First-principles data

With PBEsol, we obtain for PbSiGe₂ (space group P-4m2) a lattice constant a of 4.150 Å, a unit-cell parameter c of 24.02 Å, a ρ of 6.110 g/cm³, an average nearest-neighbor distance of 2.521 Å, a shortest center-to-vertex distance in the Ge coordination polyhedron of 2.446 Å and a largest Ge–ligand distance in the first coordination shell of 2.690 Å.

With PBE, we obtain for Ba2MnReSb4 (space group I-4m2) (-0.75% uniaxial strain along [110]) a mean atomic volume of 29.3 Å3/atom.

Calculations on Mg₂Zn₃O₅ (space group R3m) (at 4 gigapascals) with mBJ yield a directionally averaged hole effective mass (harmonic mean) of 1.418 m_0.

Calculations on 1T-TaSe2 (space group P-3m1) with PBE+D3(BJ) yield a ρ of 8.936 g/cm³, an average nearest-neighbor distance of 2.595 Å, a lattice constant a of 3.441 Å, a unit-cell parameter c of 6.142 Å and a shortest interatomic distance involving Ta of 2.595 Å. As measured, TaSe2 (P-3m1) has a density of 8.569 g/cm³ (1T) and a = 3.48 Å (CdI2 type).

Calculations on InSn3 (space group Fm-3m) with PBEsol yield a density of states within about 0.2 eV of the Fermi energy of 0.582 states/eV per atom.

With PBEsol, we obtain for dibarium silicide (Ba₂Si) (space group Fm-3m) ((001) plane strained biaxially by +1.5%, remaining dimensions unchanged) a total energy per atom referenced to zero strain of 2.847 meV per atom and an average in-plane stress (tensile positive) of 0.842 GPa.

Calculations on Cr₂MoO₉ (space group P4/mmm) with PBE yield a formation energy from the elements of -1.43 eV/atom.

With r²SCAN+D3(BJ), we obtain for GaAlBN₃ (space group Cm) (at 4 gigapascals) a conduction-band effective mass of 0.61 m_0.

With PBE+D3(BJ), we obtain for SnPtS₄ (space group P3m1) a mean atomic volume of 20.5 Å3/atom.

Calculations on hexagonal yttrium monoaluminate with HSE06@PBE yield a calculated E_g of 5.41 eV.

Calculations on an ultrathin sheet of Sb₄Se₃Te₃ with HSE06 (remark: doubtful) yield an electron affinity χ of 4.28 eV.

Calculations on BaCaVO₄ (space group I4mm) (-1.5% (100) biaxial strain) with PET-OMat-S (machine-learned potential) yield a total energy per atom referenced to zero strain of 3.208 meV per atom and an average in-plane stress (tensile positive) of -2.439 GPa.

Calculations on In₂AlN₃ (space group Cmc2₁) ((100) plane strained biaxially by +2.25%, remaining dimensions unchanged) with PBEsol yield a calculated direct band gap of 0.404 eV.

Calculations on ZrTi₆N₇ (space group C2/m) (+0.8% (001) biaxial strain) with optB88-vdW yield a density of states within about 0.4 eV of the Fermi energy of 0.429 states/eV per atom.

With SevenNet-0 (machine-learned potential), we obtain for Sr2ZrNbO6 (space group P4/mmm) a mean atomic volume of 14.3 Å3/atom.

Calculations on ScTaFe2 (space group Fm-3m) (on the lattice of TiTaFe2) with PBEsol yield an average band velocity magnitude at E_F of 2.757 10⁵ m/s, a shear modulus (VRH average) of 105.3 GPa, a Young's modulus E in the Hill approximation of 276.4 GPa, an elastic stiffness c11 of 441.0 GPa, an elastic stiffness c12 of 149.1 GPa and an elastic stiffness c44 of 84.40 GPa.

Calculations on MoH₆ (space group Im-3m) with LDA yield a mean atomic volume of 6.5 Å3/atom.

Calculations on Zn₂SSe (space group Ima2) with PBE yield a formation energy from the elements of -0.75 eV/atom.

Calculations on Ni₂AgCuAl₂ (space group Amm2) (+1.2% (001) biaxial strain) with PBEsol yield a largest Al–ligand distance in the first coordination shell of 3.153 Å and a perpendicular strain ε_⊥ along the (001) normal of -0.607 %.

With r²SCAN, we obtain for Rb₃Fe₂O₄ (space group Fdd2) a net magnetic moment μ of 1.00 μ_B/atom.

With PBEsol, we obtain for ZrHfSiO6 (space group P2) (at 2 GPa) a lattice constant a of 5.661 Å, a lattice parameter b of 6.358 Å, a unit-cell parameter c of 5.681 Å, a ρ of 3.587 g/cm³, an average nearest-neighbor distance of 1.760 Å and a shortest center-to-vertex distance in the O coordination polyhedron of 1.621 Å.

With r²SCAN, we obtain for HfTiMo2Si8 (space group Pm) (+1.6% biaxial strain in the (100) plane) a mean atomic volume of 15.0 Å3/atom.

With PBE, we obtain for PtPdNi₂Si₄ (space group Pm) (+1.6% (010) biaxial strain) a calculated E_g of 0.00 eV.

Calculations on BaTb2Mn2O7 (space group C2/m) with PBE+U yield a lattice constant a of 5.642 Å, a lattice parameter b of 19.99 Å, a unit-cell parameter c of 5.577 Å and a ∠(a, c) of the conventional cell of 90.10 degrees. Experiment gives BaTb2Mn2O7 (C2/m) a = 5.492, b = 20.149, c = 5.492 Å (diffraction, on the paper's own axes).